Q: What does CHGNet 0.3.0 (machine-learned potential) give for Cd2Zn2LaNaP4 (space group Pm) (+1% [010] uniaxial strain)?
A: The volume per atom is 21.9 Å3/atom.

Q: What does PBEsol give for ThCu2Sn2 (space group P4/nmm) (+1% biaxial strain in the (001) plane)?
A: The volume per atom is 20.4 Å3/atom.

Task: estimate the PBE result for δ-MoN (space group P63mc) (-0.75% biaxial strain in the (0001) plane).
Answer: volume per atom 10.0 Å3/atom
In experiments on unstrained MoN (P63mc), the volume is 10.01 Å³/atom (diffraction).

Task: estimate the CHGNet 0.3.0 (machine-learned potential) result for gamma-brass Zn8Ag5 (-3% [111] uniaxial strain).
Answer: volume per atom 16.1 Å3/atom
As measured, unstrained Zn8Ag5 (I-43m) has a volume of 15.62 Å³/atom (diffraction).

Task: estimate the PET-OMat-S (machine-learned potential) result for ordered Ga0.75Al0.25P0.75As0.25 (space group Cm) (under biaxial strain of +3% in the (001) plane).
Answer: volume per atom 22.4 Å3/atom

Q: What does MACE-MPA-0 (machine-learned potential) give for Sc2CaSi2O8 (space group P-3c1)?
A: The volume per atom is 14.9 Å3/atom.

Task: estimate the SevenNet-0 (machine-learned potential) result for SnZrPb2O6 (space group Cm).
Answer: volume per atom 14.7 Å3/atom

Q: What does PET-MAD-S 1.6 (machine-learned potential) give for SiGe (space group Imm2) (-1.6% uniaxial strain along [100])?
A: The volume per atom is 21.2 Å3/atom.

Task: estimate the r²SCAN result for γ-germanium nitride.
Answer: volume per atom 10.0 Å3/atom

Task: estimate the PBEsol result for CuAu-ordered GaSb0.5As0.5 (under biaxial strain of +1.6% in the (100) plane).
Answer: volume per atom 26.3 Å3/atom

Q: What does r²SCAN give for zirconium nitride (space group P63/mmc)?
A: The volume per atom is 12.1 Å3/atom.
When ZrN (Fm-3m) is measured, the volume is 11.99 Å³/atom (diffraction).

Q: What does PET-OMat-S (machine-learned potential) give for AlSc2Y3N6 (space group P3m1) (+2.4% [11-20] uniaxial strain)?
A: The volume per atom is 12.8 Å3/atom.

Task: estimate the PBEsol result for Ru2LaKO6 (space group I-42m) (under biaxial strain of +0.75% in the (001) plane) (remark: doubtful).
Answer: volume per atom 11.8 Å3/atom

Q: What does PBEsol give for Mo4W3 (space group R3m)?
A: The volume per atom is 15.5 Å3/atom.

Q: What does LDA give for ordered SnS1.6Se0.4 (space group P-3m1) (P-3m1 ordering, 20% unlike pairs)?
A: The volume per atom is 22.4 Å3/atom.

Q: What does PBE+U give for Ga9Fe2Eu (space group P6/mmm)?
A: The volume per atom is 17.8 Å3/atom.

Q: What does LDA give for Zn2SnS2Se (space group Imm2)?
A: The volume per atom is 18.7 Å3/atom.

Q: What does PET-OMat-S (machine-learned potential) give for GaCa4LiAs4 (space group Cm) (+0.8% [001] uniaxial strain)?
A: The volume per atom is 24.7 Å3/atom.

Q: What does PBE give for Sc2BAlN4 (space group P4/mmm)?
A: The volume per atom is 9.8 Å3/atom.

Task: estimate the PBEsol result for Hf2YKO6 (space group P4/mmm).
Answer: volume per atom 13.3 Å3/atom

Task: estimate the PET-OMAD-S (machine-learned potential) result for Ga2BC2 (space group I4/mmm).
Answer: volume per atom 10.5 Å3/atom

Task: estimate the AM05 result for LiCu3 (space group I4/mmm).
Answer: volume per atom 11.3 Å3/atom

Q: What does PW91 give for Cs2AuInBr6 (space group Fm-3m) (at 1.5 GPa)?
A: The volume per atom is 33.1 Å3/atom.

Q: What does PBE+D3(BJ) give for hexagonal-diamond germanium?
A: The volume per atom is 23.1 Å3/atom.
Measurements on Ge (Fd-3m) find a volume of 22.63 Å³/atom (298 K, diffraction).

Q: What does rSCAN give for ordered Ga0.5Al0.5P (space group Pmc21)?
A: The volume per atom is 20.3 Å3/atom.

Task: estimate the LDA result for ordered Al0.75Ga0.25Te (space group I422) (3 GPa).
Answer: volume per atom 24.5 Å3/atom

Task: estimate the TPSS result for Au3AgO2 (space group R-3m) (under biaxial strain of +1.5% in the (0001) plane).
Answer: volume per atom 18.0 Å3/atom

Task: estimate the PET-OMAD-S (machine-learned potential) result for NiCo3Si8 (space group C2/m).
Answer: volume per atom 12.6 Å3/atom

Q: What does PET-OMat-S+D3(BJ) (machine-learned potential) give for HfBa4O6 (space group R-3c) (under biaxial strain of +1% in the (0001) plane)?
A: The volume per atom is 18.7 Å3/atom.

Q: What does PBE give for Fe2NiB3 (space group Cmcm) (-3% biaxial strain in the (001) plane)?
A: The volume per atom is 7.7 Å3/atom.

Q: What does PBEsol give for Hf3Ti2Zr2Si5 (space group C2) (1.5 GPa)?
A: The volume per atom is 17.0 Å3/atom.

Q: What does PET-OMat-S (machine-learned potential) give for germanium carbide (space group R-3m)?
A: The volume per atom is 12.6 Å3/atom.